DFT results

Q: What does r2SCAN meta-GGA give for Sr₂Ca₃Rh₂ [C2/m]?
A: The volume is 30.4 Å³/atom.

Q: What does r2SCAN meta-GGA give for Cs₃Cu₅O₄ [P2₁/c]?
A: The volume is 23.0 Å³/atom.
When Cs3Cu5O4 (P21/c) is measured, the volume is 23.04 Å³/atom (diffraction).

Q: What does r2SCAN meta-GGA give for Mg₁₄HfZr [Pm]?
A: The volume is 22.3 Å³/atom.

Task: estimate the r2SCAN meta-GGA result for Na₃RhH₆ [Pnma].
Answer: volume 11.5 Å³/atom

Task: estimate the r2SCAN meta-GGA result for Zr₆AgSb₂ [P-62m].
Answer: volume 22.4 Å³/atom

Task: estimate the r2SCAN+rVV10 result for Tl2Rh2USe6 [C2/m].
Answer: volume 25.4 Å³/atom

Q: What does r2SCAN meta-GGA give for SrMgUO₅ [C2/c]?
A: The volume is 15.6 Å³/atom.

Q: What does r2SCAN meta-GGA give for Li2MnScS4 [P2/m]?
A: The volume is 17.1 Å³/atom.

Q: What does r2SCAN meta-GGA give for NaSr₃PtO₆ [R-3c]?
A: The volume is 14.1 Å³/atom.

Q: What does r2SCAN+rVV10 give for Ba₂Au₄SnBi₃ [P-4m2]?
A: The volume is 27.9 Å³/atom.

Task: estimate the r2SCAN meta-GGA result for TiTa₃Ru₄ [Pmmm].
Answer: volume 15.4 Å³/atom

Task: estimate the r2SCAN meta-GGA result for BeGa₂S₄ [I-4].
Answer: volume 19.2 Å³/atom

Q: What does r2SCAN meta-GGA give for Co₃Ni₂Ir₆ [P-1]?
A: The volume is 12.8 Å³/atom.

Q: What does r2SCAN meta-GGA give for V4GaC2S [P-6m2]?
A: The volume is 11.5 Å³/atom.

Task: estimate the r2SCAN meta-GGA result for Zr2Rh5AlB2 [P4/mbm].
Answer: volume 13.4 Å³/atom

Q: What does r2SCAN+rVV10 give for K2BaCdAs2 [Pmc21]?
A: The volume is 30.1 Å³/atom.

Q: What does r2SCAN meta-GGA give for La5Sc [R32]?
A: The volume is 35.4 Å³/atom.

Task: estimate the r2SCAN+rVV10 result for La₃ScSb₂ [Immm].
Answer: volume 30.8 Å³/atom

Q: What does r2SCAN meta-GGA give for Fe₂IrAl [F-43m]?
A: The volume is 12.8 Å³/atom.

Task: estimate the r2SCAN meta-GGA result for Ti₂CuAu [Pmma].
Answer: volume 15.6 Å³/atom

Q: What does r2SCAN meta-GGA give for YCoRu [Imma]?
A: The volume is 16.8 Å³/atom.

Task: estimate the r2SCAN meta-GGA result for Na₂YIrO₆ [P2₁/c].
Answer: volume 12.6 Å³/atom

Task: estimate the r2SCAN+rVV10 result for Li₃LaI₆ [C2].
Answer: volume 34.4 Å³/atom

Q: What does r2SCAN+rVV10 give for Ba₂BiCl [R-3m]?
A: The volume is 39.5 Å³/atom.

Task: estimate the r2SCAN meta-GGA result for Ni5CuSi3 [P63/mcm].
Answer: volume 10.8 Å³/atom

Q: What does r2SCAN+U give for NiCo₃O₈ [Cmc2₁]?
A: The volume is 9.4 Å³/atom.

Q: What does r2SCAN meta-GGA give for Sr₂Pd₄CuAs₃ [P-4m2]?
A: The volume is 19.4 Å³/atom.

Q: What does r2SCAN+U+rVV10 give for AgFeBrCl₃ [P1]?
A: The volume is 27.5 Å³/atom.

Q: What does r2SCAN+rVV10 give for KLiHgTe₂ [I-4m2]?
A: The volume is 30.4 Å³/atom.

Task: estimate the r2SCAN meta-GGA result for Mg₂Pd₃Sn₂ [R3m].
Answer: volume 18.4 Å³/atom

Task: estimate the r2SCAN meta-GGA result for NiPt [C2/m].
Answer: volume 13.1 Å³/atom

Task: estimate the r2SCAN meta-GGA result for Pd₂CuAu₃In₃ [P-62m].
Answer: volume 17.4 Å³/atom